## Al4GaSc3N8 [R-3m]
PET-OMat-S (machine-learned potential) results
Hill shear modulus: 144.6 GPa
Hill Young's modulus E_H: 356.8 GPa
elastic constant C11: 450.5 GPa
elastic constant C12: 128.8 GPa
elastic constant C13: 88.23 GPa
elastic constant C33: 497.7 GPa

## (11-20) WC-type NbN surface [P-6m2], t_film = 5.9 Å
PBE results
work function φ: 4.01 eV
lab value: NbN (phase not stated): work function = 3.92 eV

## VSe2 [P-3m1]
PBE+D3(BJ) results
lattice parameter along the a axis: 3.302 Å
cell parameter along the c axis: 5.972 Å
ρ_calc: 6.150 g/cm3
nearest-neighbor distance averaged over all atoms: 2.473 Å
average interlayer spacing: 5.972 Å
lab value: a = 3.361, c = 6.101 Å (X-ray diffraction)

## famatinite Cu3SbS4, Sb-site Si, substituted fraction x = 1/4
BLYP results
remark: doubtful: it includes the strain energy of another functional's geometry
substitutional energy: -1.56 eV

## Fe [Fm-3m], substitutional Cu dopant, substituted fraction x = 1/27
PBEsol results
remark: doubtful: the cells may be in different spin or electronic states, so their differences needn't come from the stated change
DOS within ~0.4 eV of E_F: 1.407 states/eV per atom
spin polarization near E_F: 0.49 %
total spin moment per cell: 5.482 μB
largest on-site spin moment: 1.213 μB

## Al2PAs [R3m], Al-site Pb (next to 3 As and 1 P), in-plane biaxial strain of -1%, (0001) orientation (pseudocubic {111}), 1-in-14 substitution
HSE06 results
theoretical widest DOS gap near the Fermi level E_F: 1.510 eV
theoretical energy separation between the highest filled and lowest empty states: 0.000 eV

## 8H-ZnS [P63mc], N substituting for S (site 4 of 4), 4.17% N
r²SCAN results
remark: doubtful: the moment doesn't fit the electron count, so bands are partly filled on this k-mesh
total spin moment per cell: 0.516 μB
largest on-site spin moment: 0.096 μB

## HfTiO4 [P21/m]
PBEsol results
lattice parameter along the a axis: 6.176 Å
lattice constant b: 3.849 Å
cell parameter along the c axis: 9.273 Å
angle β between the conventional lattice vectors a and c: 91.36 degrees

## erniggliite (Tl2As2SnS6)
HSE06@PBE results
theoretical widest DOS gap near the Fermi level E_F: 1.647 eV
theoretical energy separation between the highest filled and lowest empty states: 1.647 eV
lab value: optical gap = 1.68 eV (at an unstated temperature, by diffuse reflectance)

## Mo2Se3Te [Cm], sheet, 2 layers
PBE results
remark: doubtful
CBM depth below vacuum: 3.60 eV

## NiB [Pnma]
PET-OMat-S (machine-learned potential) results
V/N: 8.0 Å^3/atom
lab value: NiB (Cmcm): volume = 8.02 Å³/atom (diffraction)

## MoWS2Te2 [P-6m2], neutral Mo-on-Te antisite defect, (0001) biaxial strain ε = -1.6% (indexed on the ordered crystal's axes), 24 atoms per cell, elemental reference states
r2SCAN+rVV10 results
remark: doubtful
energy of formation: 3.45 eV

## As [Cmce], free-standing 2D crystal, 2L
LDA results
cleaving energy: 0.49 J/m^2

## Cu2GaAlO4 [Pnnm], (001) surface, 7.3 Å film
PBE results
remark: doubtful: it includes the strain energy of another functional's geometry
surface energy γ: 1.08 J/m^2

## SrLiNaGeS4 [I-4]
PBEsol results
bulk modulus: 40 GPa

## Al2PSb [P-4m2]
PBEsol results
lattice parameter along the a axis: 4.106 Å
cell parameter along the c axis: 5.827 Å
ρ_calc: 3.494 g/cm3
nearest-neighbor distance averaged over all atoms: 2.473 Å
average nearest-neighbor distance around Al (CN = 4): 2.521 Å

## SrBaPI [R3m], neutral Ba vacancy defect, 28-atom simulation cell
HSEsol results
theoretical widest DOS gap near the Fermi level E_F: 1.274 eV
theoretical energy separation between the highest filled and lowest empty states: 0.708 eV
total spin moment per cell: 2 μB
largest on-site spin moment: 0.228 μB

## (100) Cu2SrSb2 surface [P4/nmm], t_film = 6.8 Å
PBEsol results
work function φ: 4.12 eV

## D023 Al3Hf
PBE results
remark: doubtful: it relaxed to a cell whose proportions differ from the given one's by over 8%
DOS within ~0.4 eV of E_F: 0.265 states/eV per atom

## ZrHf2CN2 [Pm]
r²SCAN results
theoretical E_gap: 0.00 eV

## Bi2Te3-type In2Te3 [R-3m], sheet, 1 layer
PBE+D3(BJ) results
cleaving energy: 0.53 J/m^2

## LaYAl6 [P-6m2]
SevenNet-l3i5 (machine-learned potential) results
formation energy from the elements: -0.45 eV/atom

## (10-10) WN surface [P6_3mc], t_film = 5.0 Å
MACE-MPA-0 (machine-learned potential) results
surface energy γ: 1.64 J/m^2

## TiGeO4 [Cmmm], O-site N (next to 2 Ge and 1 Ti), 25% N doping
PBEsol results
theoretical widest DOS gap near the Fermi level E_F: 0.312 eV
theoretical energy separation between the highest filled and lowest empty states: 0.312 eV